DFT results

According to GGA-PBEsol, V<sub>8</sub>FeCoZn<sub>2</sub> (space group I4/mmm) has a net magnetic moment μ of 0.08 μ_B/atom.
According to HSE, Sr<sub>2</sub>Ca<sub>2</sub>SiGe (space group Imma) (biaxial ε<sub>∥</sub> = -3%, (001) plane) has a maximum first-shell bond length around germanium of 3.184 Å and a perpendicular strain ε<sub>⊥</sub> along the (001) normal of 2.389 %.
At the LDA level, hafnium trisulfide (space group P2<sub>1</sub>/m) (uniaxially strained by +1.5% along [100]) shows an E<sub>strained</sub> − E<sub>unstrained</sub> of 1.641 meV/atom and a σ (uniaxial, tension positive) of 1.808 GPa.
According to MACE-MPA-0+D3(BJ) (machine-learned potential), Au<sub>2</sub>ZnSiSe<sub>4</sub> (space group Pmn2<sub>1</sub>) (uniaxially strained by -2% along [001]) has an E<sub>strained</sub> − E<sub>unstrained</sub> of 1.530 meV/atom and a σ (uniaxial, tension positive) of -1.077 GPa.
According to r²SCAN, BaTi2AlO6 (space group Cm) (+2% uniaxial strain along [001]) has a cell volume per atom of 11.3 Å3/atom.
According to HSE, Sc<sub>3</sub>S<sub>4</sub> (space group Cmmm) (remark: doubtful: it includes the strain energy of another functional's geometry) has an enthalpy of formation of -2.14 eV per atom.
According to AM05+U, Cu<sub>2</sub>NiSnO<sub>4</sub> (space group P2/m) (↑↑↓↓) has a net magnetic moment μ of 0.00 μ_B/atom.
According to rev-vdW-DF2, ordered Mo<sub>0.75</sub>W<sub>0.25</sub>Te<sub>2</sub> (space group Imm2) (biaxial ε<sub>∥</sub> = +1.5%, (010) plane) has a directionally averaged hole effective mass (harmonic mean) of 1.317 m_e, an E<sub>strained</sub> − E<sub>unstrained</sub> of 5.071 meV/atom and a mean in-plane stress σ<sub>∥</sub> (positive = tensile) of 2.154 GPa.
According to GGA-PBEsol, Li<sub>2</sub>GaMnSe<sub>4</sub> (space group P2/m) (AFM, alternating (010) planes) has an electronic density of states near the Fermi level (within about 0.4 eV) of 0.367 states/eV per atom, a maximum local spin moment of 3.256 μB and a ΔE vs. FM start of 104.1 meV per Mn atom.
According to r²SCAN, YCoGeSi (space group Cmcm) has a D<sub>calc</sub> of 6.179 g/cc, a mean nearest-neighbour (NN) spacing of 2.462 Å, a lattice constant a of 4.042 Å, a unit-cell parameter b of 16.47 Å, a unit-cell parameter c of 4.014 Å and a mean bond length between the Co site and its 5 nearest neighbours of 2.289 Å.
According to HSE, Al5Sb3Te3 (space group Pmm2) (+1.5% biaxial strain in the (001) plane, other dimensions held) has a calculated smallest valence-to-conduction band gap at the same k-point of 1.552 eV, an E<sub>strained</sub> − E<sub>unstrained</sub> of 3.793 meV/atom and a mean in-plane stress σ<sub>∥</sub> (positive = tensile) of 1.299 GPa.
At the LDA level, hexaindium heptasulfide (space group P2<sub>1</sub>/m) (uniaxially strained by +1.6% along [010]) shows a calculated VBM–CBM gap of 0.22 eV. Experimentally, unstrained In6S7 (P21/m) has a band gap of 0.64 eV (single crystal, electrical conductivity and Hall coefficient against temperature).
At the PET-MAD-S 1.6 (machine-learned potential) level, Cu<sub>2</sub>GeSSe<sub>2</sub> (space group Cmc2<sub>1</sub>) shows a Hill-averaged shear modulus G<sub>H</sub> of 27.48 GPa, a Hill-averaged Young's modulus of 72.44 GPa, a polycrystalline Poisson's ratio ν (Hill average) of 0.318, a speed of sound (longitudinal, polycrystalline) of 4.416 km s⁻¹, an aggregate shear-wave velocity V<sub>S</sub> of 2.282 km s⁻¹ and an elastic Debye temperature θ<sub>D</sub> of 278.2 K.
At the SevenNet-l3i5 (machine-learned potential) level, Ti<sub>4</sub>Mn<sub>3</sub>Pd (space group P4/mmm) (uniaxially strained by +1.6% along [110]) shows a cell volume per atom of 14.0 Å3/atom.
At the PET-OMat-S (machine-learned potential) level, RbBiS<sub>2</sub> (space group R-3m) shows a C44 of 22.46 GPa, a polycrystalline Poisson's ratio ν (Hill average) of 0.260, a speed of sound (longitudinal, polycrystalline) of 3.612 km s⁻¹, an aggregate shear-wave velocity V<sub>S</sub> of 2.056 km s⁻¹ and an elastic Debye temperature θ<sub>D</sub> of 220.4 K.
According to GGA-PBEsol, La<sub>6</sub>C<sub>2</sub>SnSb (space group Fm-3m) has a calculated VBM–CBM gap of 0.00 eV.